Calculated properties

PET-OMat-S (machine-learned potential) run on PbMn5S6 [P3m1] (remark: without LO-TO splitting) finished: highest phonon wavenumber at q = 0 (without LO–TO splitting) = 296 1/cm
r²SCAN run on Rb3CoH6 [Fm-3m] finished: bulk elastic modulus = 26 GPa
MS-PBEl run on CoNiSn [F-43m] (remark: not the ground state; doubtful) finished: mean atomic volume = 15.7 Å³ per atom [lab value: CoNiSn (P63/mmc): volume = 12.76 Å³/atom (diffraction)]
r²SCAN run on Sc8Au6ZnIn [C2/m] finished: average Zn-site bond length (14 nearest neighbors) = 3.094 angstrom
OFR2 run on TiBi [P63/mmc], initialized in the NiAs-type phase finished: computed VBM–CBM gap = 0.00 eV
r²SCAN run on CuAs3O8 [C2/m] finished: mean atomic volume = 13.0 Å³ per atom
HSE06+D3 run on SiCl3 [R-3], -2.4% (0001) biaxial strain finished: mean atomic volume = 30.2 Å³ per atom
r²SCAN run on BaCa2NP [P4/mmm], lattice fixed to that of SrCa2NP finished: density of states within about 0.2 eV of the Fermi energy = 0.093 states/eV per atom
r²SCAN run on Nb2TiTaC4 [P3m1] finished: mean atomic volume = 12.8 Å³ per atom
r²SCAN run on CrPb2 [P6222] finished: calculated density = 9.929 g/cc, average nearest-neighbor distance = 3.215 angstrom, a = 5.629 angstrom, c-axis length = 8.527 angstrom, average Pb-site bond length (10 nearest neighbors) = 3.262 angstrom
GGA-PBEsol run on NiAg [Pmma], antiferromagnetic order between adjacent (100) planes finished: spin polarization near the Fermi level = -29.93 %, total energy minus that of the run with ferromagnetic starting moments = 0.00 meV per Ni atom
PET-OMat-S (machine-learned potential) run on PtTl2F6 [P-3m1] finished: mean atomic volume = 17.8 Å³ per atom
GGA-PBEsol run on CsGeSbI6 [P-31m] finished: orientationally averaged effective hole mass (harmonic average) = 1.096 m_e, energy relative to the P312 ordering = 47.58 meV per atom
r²SCAN run on alpha-SrSiO3 [C2/c], +2.4% uniaxial strain along [010] finished: computed direct band gap = 5.311 eV
GGA-PBEsol run on GdNiMg4Ge2 [R-3m] finished: calculated density = 4.463 g/cc, average nearest-neighbor distance = 2.709 angstrom, a = 4.377 angstrom, c-axis length = 30.85 angstrom, d_avg (Mg site to first-shell neighbours) = 2.853 angstrom
GGA-PBEsol run on IrRu3Ge4 [R3] finished: density of states within about 0.2 eV of the Fermi energy = 0.698 states/eV per atom